Simulation summary

AlBN2 (space group R3m) by PBE => lattice parameter a 2.866 Å, lattice parameter c 14.06 Å
NaLi5 (space group P-62m) by PBEsol => (ρλ)_ab 11.31 10⁻¹⁶ Ω m², (ρλ)_c 10.92 10⁻¹⁶ Ω m², mixing energy relative to Na and Li in the P63/mmc structure 30.88 meV/atom
cubic perovskite cesium tin trichloride by PBEsol => atomic volume 33.5 Å3/atom [lab value: volume = 33.35 Å³/atom (diffraction)]
ordered In0.5Al0.5N(110) (space group I-42d), 8.3 Å thick layer by PET-MAD-S 1.6+D3(BJ) (machine-learned potential) => surface energy σ 2.17 J/m^2
Bi2Sb2S3Te3, sheet by PW91 => E_vac − E_CBM 4.86 eV
FeCo2(0001) (space group P-3m1), 12.1 Å thick layer by PBEsol => magnetic moment per atom 1.93 μ_B/atom
TaSiC2 (space group P6_3mc), N at the C position (next to 4 Ta), 1-in-24 replacement by PBE => electronic density of states near the Fermi level (within about 0.4 eV) 0.276 states/eV per atom
wurtzite gallium(III) phosphide(10-10) (space group P6_3mc), 13.4 Å thick layer by rSCAN => E_vac − E_CBM 3.92 eV [lab value: GaP (zincblende, F-43m): electron affinity = 3.8 eV (298 K)]